First-principles data

| Compound | Symmetry | System | Functional | Remark | Result | lab value |
|---|---|---|---|---|---|---|
| Hf6Zr10Al4C13S7 | P3m1 | - | DFT-r2SCAN | - | calculated band gap 0.0 eV | - |
| Ca2La2CuSb4S12 | P1 | (10-1) face | DFT-r2SCAN | - | surface energy 0.3 J/m2 | - |
| BaHgSe | P6_3/mmc | - | evGW0 from r²SCAN | - | least direct gap by evGW0 1.36 eV | - |
| SiC (silicon carbide) | R-3m | - | DFT-r2SCAN | - | calculated least direct gap 2.10 eV | SiC (cubic, F-43m): smallest direct gap = 6.0 eV (300 K) |
| K3LiPr4Pd24O32 | Imm2 | - | DFT-r2SCAN | 4f moments left out | magnetic moment 0.0 μB/atom | - |
| Cd14TiTe16 | P-42m | (104) face | r²SCAN+rVV10 | may be polar | surface energy 0.4 J/m2 | - |
| BiSBr (bismuth sulfobromide) | P-3m1 | - | rev-vdW-DF2 | - | barrier to sliding 1.16 meV/Å²; barrier to sliding, at the harder gap if there are two 2.48 meV/Å² | - |
| YNi6Pt24Pb | P4/mmm | - | DFT-r2SCAN | - | calculated band gap 0.0 eV | - |
| RuIrGa3 | I4mm | (105) face | DFT-r2SCAN | - | surface energy 1.5 J/m2 | - |
| LaVO4 | P21/c | interstitial H | r²SCAN, against HSE06's band edges | - | defect's donor level, below the conduction-band bottom 1.36 eV; defect's acceptor level, above the valence-band top 4.80 eV; defect's deepest level, from the nearer band edge 1.36 eV; formation energy of interstitial H⁺ at the valence-band top, from H2 gas -2.34 eV | - |
| Zr5CN4 | R-3m | - | DFT-r2SCAN | - | bulk modulus 254 GPa | - |
| Cr2GeC | R-3m | - | DFT-r2SCAN | - | density 6.48 g/cm³; energy above competing phases 27 meV/atom; cohesive energy 4.63 eV/atom; states at Fermi level 0.57 per eV per atom | Cr2GeC (211 MAX phase, P63/mmc): density = 6.9 g/cm³ |
| BiAsO4 (bismuth arsenate) | P2_1/m | (10-1) face | r²SCAN+D4 | - | surface energy 0.7 J/m2 | - |
| ThTe2 | P-3m1 | - | DFT-r2SCAN | - | magnetic moment 0.0 μB/atom | - |
| beta-RhBi2 | - | - | r²SCAN+rVV10 | - | volume 25 Å³/atom | RhBi2 (P21/c): volume = 24.14 Å³/atom (diffraction) |
| ScAl2Ge | I4/mmm | - | DFT-r2SCAN | - | density 4.11 g/cm³; energy above competing phases 44 meV/atom; cohesive energy 4.21 eV/atom; states at Fermi level 0.26 per eV per atom | - |
| Hf2Zr5InC6Sb | P3m1 | - | DFT-r2SCAN | - | magnetic moment 0.0 μB/atom | - |
| Mg6Ti9N16 | R-3m | - | DFT-r2SCAN | - | volume 10 Å³/atom | - |
| Cs4Zr9N12 | P-3 | - | r²SCAN+rVV10 | - | shear modulus 11 GPa; Young's modulus 27 GPa | - |
| Sc5As3Se2 | P-3m1 | (10-12) face | DFT-r2SCAN | on (10−12), N next to Sc, H to As and Sc | barrier to splitting adsorbed NH3 in r2SCAN 0.97 eV; transition-state energy for splitting NH3 in r2SCAN -0.22 eV; energy of NH3's fragments side by side in r2SCAN -0.86 eV | - |
| SrPu2O4 | Pnma | - | DFT-HSE06 | - | calculated band gap 1.9 eV | - |
| NbAsO4 | Pnma | - | r²SCAN+D4 | - | formation energy -2.2 eV/atom | - |
| WMo3Te8 | P6_3/mmc | - | r²SCAN+rVV10 | - | volume 26 Å³/atom | - |
| Cs6SnO | C2/m | - | r²SCAN+rVV10 | - | magnetic moment 0.0 μB/atom | - |
| Zr4MnBi2 | I4/mcm | - | DFT-r2SCAN | - | volume 24 Å³/atom | - |
| TiNbTc | I4mm | (001) face | DFT-r2SCAN | - | surface energy 2.3 J/m2 | - |
| CsBaAu3 | Cmcm | - | DFT-PBEsol | - | shear modulus 12 GPa; Young's modulus 30 GPa | - |
| AgScCl4 | Cmmm | - | DFT-HSE06 | - | calculated least direct gap 3.33 eV | - |
| MgIn9 | R-3m | - | r²SCAN+rVV10 | - | density 6.98 g/cm³; energy above competing phases 17 meV/atom; cohesive energy 2.58 eV/atom; states at Fermi level 0.42 per eV per atom | - |
| LaCu2Si | P6_3/mmc | - | DFT-r2SCAN | - | root-mean-square Fermi velocity 5.68 10⁵ m/s; plasma frequency along a 4.52 eV; plasma frequency along b 4.52 eV; plasma frequency along c 3.40 eV | - |
| Sr4Ru2O9 | P321 | V_Ru^{0} defect | DFT-r2SCAN | - | change of the net moment by a vacancy 2 μB | - |
| Cu(NO3)2 (copper(II) nitrate) | I4_1/a | (001) face | r²SCAN+U | - | surface energy 0.0 J/m2 | - |